When CoH6NaRb2 (space group #164) (shear strain of +1.2% between the [0001] and [1-100] directions) is calculated with HSE06, the calculated E_g^dir is 4.180 eV, the median photon energy hν for optical transitions is 8.263 eV, the energy relative to the unstrained structure is 0.038 meV per atom and the σ_shear is 0.056 GPa.

When S7SeSn2Zr2 (space group #156) is calculated with LDA, the calculated E_g^dir is 1.105 eV.

When BaZrPbO5 (space group C2/c) is calculated with r2SCAN+rVV10, the calculated E_g^dir is 1.550 eV.

When H2ILi (space group #11) (+1.5% (001) biaxial strain, out-of-plane dimension fixed) is calculated with HSE06+D3(BJ), the calculated E_g^dir is 5.861 eV.

When ZrTiO4 (space group P-421m) (-1% uniaxial strain along [001]) is calculated with evGW0@r2SCAN, the calculated E_g^dir is 4.460 eV. In experiments on unstrained ZrTiO4 (alloy, Pbcn), the band gap is 3.65 eV (diffuse reflectance at room temperature).

When AlLu2O6Sc (space group #12) (uniaxially strained by +3% along [010]) is calculated with HSE06, the calculated E_g^dir is 5.494 eV and the directionally averaged hole effective mass (harmonic mean) is 1.279 m_0.

When RbNiO6I (space group P312) is calculated with LDA+U, the calculated E_g^dir is 1.747 eV.

We ran HSE06+D3 on F6NO2Sb (space group #65) (at p = 8 GPa) and found that its calculated E_g^dir is 6.388 eV and its median photon energy hν for optical transitions is 14.35 eV.

When monoclinic gallium monotelluride is calculated with LDA, the calculated E_g^dir is 0.685 eV. Experimentally, it has a band gap of 1.66 eV (layered, 300 K).

We ran HSE12 on Mg2Pb2SSe3 (space group #156) and found that its calculated E_g^dir is 2.473 eV.

When hydrogen bromide phase III (+2.4% (001) biaxial strain, out-of-plane dimension fixed) is calculated with rev-vdW-DF2, the calculated E_g^dir is 4.459 eV.

When stannite Cu2HgSiTe4 (space group #121) (uniaxially strained by +1% along [100]) is calculated with HSE06, the calculated E_g^dir is 0.824 eV, the energy relative to the unstrained structure is 0.360 meV per atom and the tension-positive uniaxial stress is 0.492 GPa.

When C7H3F2N (space group #11) is calculated with DSH, the calculated E_g^dir is 6.499 eV.

When B2O9S2 (space group #5) (+1.5% (001) biaxial strain, out-of-plane dimension fixed) is calculated with rev-vdW-DF2, the calculated E_g^dir is 6.740 eV.

When Y3Sc3Al2N8 (space group R3m) (+1.5% uniaxial strain along [1-100], other dimensions held) is calculated with HSE06, the calculated E_g^dir is 1.859 eV, the energy relative to the unstrained structure is 2.992 meV per atom and the tension-positive uniaxial stress is 5.379 GPa.

When C6H10ClNPbS2 (space group #2) is calculated with r2SCAN+D3(BJ), the calculated E_g^dir is 3.454 eV.